Calculated properties

ReO3-type tungsten(VI) oxide, neutral vacancy on the O sublattice, 32-atom cell, W-rich / vdW-DF-C09 (remark: doubtful: it includes the strain energy of another functional's geometry) / energy of formation: 0.66 eV
marcasite-type osmium diphosphide(010) surface (space group #58), 5.9 Å film / r2SCAN / average nearest-neighbor distance: 2.242 Å / slab thickness between the outermost nuclei: 4.498 Å / smallest interatomic separation: 2.238 Å
bismuth, (0001) film, about 8 Å thick / PBEsol / lattice constant a: 4.526 Å / average nearest-neighbor distance: 3.066 Å / vertical distance between the top and bottom atoms: 5.562 Å
yttrium monochloride (space group #166) / PBE+D3(BJ) / lattice constant a: 3.682 Å / c-axis length: 27.95 Å / crystallographic density D_x: 3.775 g/cm³ / average nearest-neighbor distance: 2.760 Å / mean layer spacing: 9.315 Å
BaSrRuO4 (space group I4mm), (100) surface, 5.8 Å film / MACE-MPA-0 (machine-learned potential) / surface energy per unit area: 0.99 J m-2
PbMg(110) surface (space group #123), 7.8 Å film / PBEsol / calculated VBM–CBM gap: 0.00 eV
L10-ordered GaMn(110) surface, 3.8 Å film / AM05 / total magnetic moment per atom: 1.69 μB/atom
Li4SrN2 (space group I41/amd) / PBEsol / formation energy from the elements: -0.51 eV/atom
GaIn2Sc3N6 (space group #12) / PBEsol / calculated VBM–CBM gap: 0.32 eV
sodium iron arsenide (space group #129) / PBEsol / lattice constant a: 3.870 Å / c-axis length: 6.871 Å / crystallographic density D_x: 4.964 g/cm³ / average nearest-neighbor distance: 2.529 Å / smallest interatomic separation: 2.317 Å; vs observed: a = 3.949, c = 7.04 Å (tetragonal, powder, diffraction)
tetragonal sodium tetrahydroborate(001) surface (space group #137), 11.6 Å film / r2SCAN / ionization energy: 7.10 eV
ordered Mo3Ga0.5Al0.5 (space group #200), neutral Mo antisite on the Al site, 32-atom cell, from the pure elements / SevenNet-l3i5 (machine-learned potential) / energy of formation: 1.24 eV